DFT results

Calculations on rock salt TlCl in Fm-3m, No. 225 with HSE06 yield a calculated energy gap of 2.96 eV. In experiments on TlCl (Pm-3m), the band gap is 3.2 eV (single crystal, luminescence excitation spectra).